Within PET-OMat-S (machine-learned potential), GeTiO$_4$ (No. 216) (biaxial ε$_∥$ = -1.5%, (001) plane) is found to have a volume of 23.0 Å³ per atom.
tetragonal TiCaO$_3$ (No. 140) (uniaxially strained by +1.5% along [100]) was studied in DFT (PBE), where its volume equals 11.5 Å³ per atom. In experiments on unstrained TiCaO3 (I4/mcm), the volume is 11.76 Å³/atom (298 K, diffraction).
Within SevenNet-0 (machine-learned potential), NbTiSr$_2$O$_6$ (No. 87) (biaxial ε$_∥$ = +2%, (001) plane) is found to have a volume of 13.2 Å³ per atom.
Within DFT (PBEsol), ScRuNi₂O₆ (R3) (remark: not the ground state; doubtful) is found to have a volume of 10.1 Å³ per atom.